Computed values

compound & symmetry & system & method & remark & result & experimental value \\
\hline
Hf4S5Te3 & Pm & +0.8% uniaxial strain along [100] & r2SCAN+D3(BJ) & - & lowest zone-center optical phonon frequency (negative if imaginary) 17.31 cm-1 & - \\
BaLiP & P6$_3$/mmc & - & TPSS & - & mean atomic volume 25 Å^3/atom & - \\
tetragonal PtS & - & strained +0.75% in shear between [001] and [100] & r²SCAN & - & calculated lowest direct band-gap energy E$_{dir}$ 0.696 eV & unstrained PtS (P42/mmc): optical gap = 0.8 eV (298 K) \\
Ba5Ga & P4/mmm & - & r²SCAN & - & mean atomic volume 55 Å^3/atom & - \\
CCuNS & P6$_3$mc & +1% biaxial strain parallel to (10$\bar{1}$0), zero out-of-plane strain & HSE06 & - & calculated lowest direct band-gap energy E$_{dir}$ 3.672 eV & CCuNS (rhombohedral beta-CCuNS, R3m): smallest direct gap = 3.84 eV (film, UV-vis absorption) \\
Zn2SSe & I-42d & - & Stillinger-Weber (force field) & - & lowest zone-center optical phonon frequency (negative if imaginary) 123.7 cm-1 & - \\
AuRhSe2 & R-3m & - & PBEsol & - & bulk elastic modulus 98 GPa & - \\
Cd2HgSeTe2 & P1 & - & r²SCAN & - & mean atomic volume 33 Å^3/atom & - \\
NaHg2GaTe4 & I-42m & - & MACE-MPA-0 (machine-learned potential) & - & bulk elastic modulus 27 GPa & - \\
K3CdH5 & I4/mcm & - & r²SCAN & - & volumetric mass density 2.317 g/cc; mean nearest-neighbour distance 2.244 Å; unit-cell edge length a 7.588 Å; length of lattice vector c 11.69 Å; average K-site bond length (first coordination sphere) 2.967 Å & - \\
CdHg$_3$Se$_6$Zn$_2$ & Cm & - & HSE06 & - & m$_e$* 0.06 mₑ & - \\
AsLa$_2$N$_2$Ni$_4$P & Amm2 & - & r2SCAN+rVV10 & doubtful: it includes the strain energy of another functional's geometry & ΔH$_f$ -1.0 eV atom⁻¹ & - \\
Ti & Fm-3m & - & EAM (force field) & - & mean atomic volume 18 Å^3/atom & Ti (P63/mmc): volume = 17.66 Å³/atom (diffraction) \\
γ-CsPbI3 & Pnma & -1% biaxial strain in the (001) plane & HSE06 & - & calculated bandgap energy 3.3 eV & - \\
AlCuPdRh & F$\bar{4}$3m & - & WC & - & density of states within about 0.2 eV of the Fermi energy 0.282 states/eV per atom; Fermi velocity averaged over the Fermi surface 6.221 10⁵ m/s & - \\
SiW & P4/nmm & - & GW (G0W0@PBEsol) & - & density of states within about 0.2 eV of the Fermi energy 0.238 states/eV per atom; Fermi velocity averaged over the Fermi surface 4.949 10⁵ m/s & - \\
Ag2MnPbTe4 & I-42m & - & PBEsol & - & bulk elastic modulus 44 GPa & - \\
Zn7Se2S4Te & Cm & - & PBEsol & - & hole conductivity effective mass (directional harmonic mean) 0.343 mₑ; Hill shear modulus 31.00 GPa; E$_{Hill}$ 80.92 GPa; Γ-point frequency of the computational cell's topmost phonon branch 323.9 cm-1; energy of mixing ΔE$_{mix}$ (reference states: Zn$_7$Se$_6$Te and Zn$_7$S$_6$Te, both in space group Imm2) 5.077 meV per atom; Poisson's ratio (Hill) 0.305 & - \\
ordered In$_{0.25}$Ga$_{0.75}$As$_{0.5}$Sb$_{0.5}$ & Amm2 & external pressure of 2 GPa & r²SCAN & without LO-TO splitting & highest optical phonon frequency at Γ 240 cm-1 & - \\
ordered AlP$_{0.4}$As$_{0.6}$ & I$\bar{4}$m2 & - & GFN1-xTB (tight binding) & - & mean atomic volume 22 Å^3/atom & - \\
body-centered cubic Ba & - & - & HSE06 & - & calculated bandgap energy 0.0 eV & band gap = 0 eV (bcc, a metal, no gap) \\
Ag$_2$Al & Cmcm & - & PBEsol & - & bulk resistivity at room temperature 6 μΩ-cm & Ag2Al (P63/mmc): resistivity = 29.7 μΩ cm (298 K) \\
CuGa$_4$Pd & P4/mmm & - & PBEsol & doubtful: two programs disagree under PBEsol & density of states within about 0.2 eV of the Fermi energy 0.313 states/eV per atom; Drude plasma energy ħω_p averaged over directions 7.747 eV; intraband plasma energy for polarisation parallel to the basal plane 7.912 eV; bare c-axis plasma frequency ω$_p$,c 7.404 eV; ρ × λ (directional average) 9.013 10⁻¹⁶ Ω m²; basal-plane ρλ 8.688 10⁻¹⁶ Ω m² & - \\
BaSn$_3$Te$_4$ & Pm$\bar{3}$m & - & PET-OMAD-S (machine-learned potential) & - & bulk elastic modulus 38 GPa & - \\